zinc-blende InP (F-43m): theory against experiment

Longitudinal speed of sound. Calculations give 4.69 km/s with rev-vdW-DF2, 4.7 km/s with revTPSS, 4.93 km/s with r²SCAN, 4.74 km/s with vdW-DF-cx, 4.656 km/s with PET-OMat-S (machine-learned potential), 4.706 km/s with PBE, 4.95 km/s with r²SCAN+D3, 4.685 km/s with PET-OMat-S+D3(BJ) (machine-learned potential), 4.668 km/s with SevenNet-0 (machine-learned potential), 4.797 km/s with PBEsol, 4.64 km/s with revPBE, 4.756 km/s with PBE+D4, 4.71 km/s with optB86b-vdW and 4.885 km/s with LDA. Experiment gives 5.13 km/s (zincblende, 300 K), 5.16 km/s and 4.99 km/s.

Electronic dielectric constant. Calculations give 9.07 with HSE06, 9.62 with r²SCAN+rVV10 and r²SCAN, 9.08 with r²SCAN+rVV10 with independent particles and G0W0's gap, 11.6 with LDA, 9.08 with r²SCAN+rVV10 with independent particles and G0W0's gap, on the r²SCAN+rVV10 structure, 11.8 with RPBE, 11.9 with PBE, 9.62 with r²SCAN, 9.08 with r²SCANh, 11.6 with PBEsol, 9.63 with r²SCAN, on the r²SCAN+D4 structure, 8.92 with PBE0, 9.13 with r²SCAN+rVV10 shifted to the HSE06 gap and 9.07 with HSE06, on the structure from r²SCAN+rVV10. Experiment gives 9.61 (cubic).

Melting point. Calculations give 1340 K with r²SCAN. Measurements give 1345 K, 1070 °C, or 1343 K (zincblende) and 1330 K (sphalerite).

Volume. Calculations give 26.72 Å³/atom with MACE-MPA-0 (a learned potential that was trained on PBE), at its own relaxed structure and not DFT's, 24.72 Å³/atom with LDA, 25.39 Å³/atom with PBEsol, 25.55 Å³/atom with PBE+D4, 25.24 Å³/atom with AFQMC, 25.79 Å³/atom with revTPSS, 25.27 Å³/atom with PBEsol+D3, 25.74 Å³/atom with r²SCAN, 25.62 Å³/atom with PBE0, 25.7 Å³/atom with HSE06, 25.37 Å³/atom with PBEsol+SOC, 25.73 Å³/atom with MS2, 26.66 Å³/atom with GFN1-xTB (tight binding) and 25.97 Å³/atom with vdW-DF-C09. In the lab it is 25.03 Å³/atom (diffraction) and 25.27 Å³/atom (diffraction).

Formation energy. Calculations give -0.294 eV/atom with HSE06+D3, -0.22 eV/atom with LDA, -0.36 eV/atom with PBE0, -0.374 eV/atom with PET-MAD (a learned potential that was trained on r²SCAN), at its own relaxed structure and not DFT's, -0.338 eV/atom with HSE06, -0.392 eV/atom with B3LYP, -0.384 eV/atom with rSCAN, -0.21 eV/atom with PBEsol, -0.378 eV/atom with r²SCAN, -0.231 eV/atom with MACE-MPA-0 (machine-learned potential), -0.217 eV/atom with AM05, -0.218 eV/atom with SevenNet-l3i5 (machine-learned potential), -0.188 eV/atom with PET-OMat-S+D3(BJ) (machine-learned potential) and -0.245 eV/atom with revPBE. In the lab it is -88.7 kJ/mol, or -0.46 eV/atom (formation enthalpy, 298 K), -75 kJ/mol, or -0.39 eV/atom (formation enthalpy, 298 K, thermochemical tables), -70.2 kJ/mol, or -0.3638 eV/atom (formation enthalpy, 298 K, tin solution calorimetry) and -85 kJ/mol, or -0.44 eV/atom (formation enthalpy, cubic).

C11. Calculations give 88.21 GPa with PW91, 98.89 GPa with rSCAN, 101 GPa with HSE06, 86.95 GPa with PBE, 71.2 GPa with vdW-DF2, 84.4 GPa with rVV10, 86.3 GPa with PBE+D3, 106 GPa with HSEsol, 102 GPa with PBE0, 94.6 GPa with PBEsol, 88.1 GPa with rev-vdW-DF2, 98.1 GPa with r²SCAN, 108 GPa with r²SCAN0 and 91.6 GPa with vdW-DF-cx. In the lab it is 102.2 GPa (zinc blende, 300 K).

Highest zone-center phonon (calculated without LO-TO splitting). Calculations give 338.2 cm⁻¹ with SevenNet-l3i5+D3(BJ) (machine-learned potential), 304 cm⁻¹ with LDA, 287 cm⁻¹ with revTPSS, 284 cm⁻¹ with PBE, 308 cm⁻¹ with HSEsol, 292 cm⁻¹ with PET-MAD, harmonic, on a structure that the potential relaxed and DFT didn't, 191.6 cm⁻¹ with CHGNet 0.3.0 (machine-learned potential), 295.9 cm⁻¹ with r²SCAN, 302 cm⁻¹ with PBE0, 278.2 cm⁻¹ with SevenNet-0+D3(BJ) (machine-learned potential), 291 cm⁻¹ with vdW-DF3-opt2, 306.4 cm⁻¹ with PBEsol+D3(BJ), 267 cm⁻¹ with BLYP and 281.9 cm⁻¹ with MACE-MPA-0 (machine-learned potential). Experiment gives 306.9 cm⁻¹ (zinc blende (B3), confocal micro-Raman).

Pressure slope of the gap. Calculations give 81.2 meV/GPa with r²SCAN+rVV10. Measurements give 85 meV/GPa (direct gap).

Thermal expansion at 300 K. Calculations give 4.678 10⁻⁶/K with r²SCAN, 4.3 10⁻⁶/K with r²SCAN+rVV10, 4.467 10⁻⁶/K with PBEsol, 4.081 10⁻⁶/K with LDA, 5.655 10⁻⁶/K with PBE and 3.836 10⁻⁶/K with PET-OMAD-S (machine-learned potential). In the lab it is 4.75 10⁻⁶/K (288 to 923 K), 4.6 10⁻⁶/K (sphalerite, 300 K), 4.56 10⁻⁶/K and 4.5 10⁻⁶/K (cubic).

Hole mobility at 300 K. Calculations give 168.1 cm²/(V s) with PBEsol on HSE06 bands+SOC. Experiment gives 200 cm²/(V s) (300 K, handbook's upper value for pure samples) and 150 cm²/(V s) (low-field).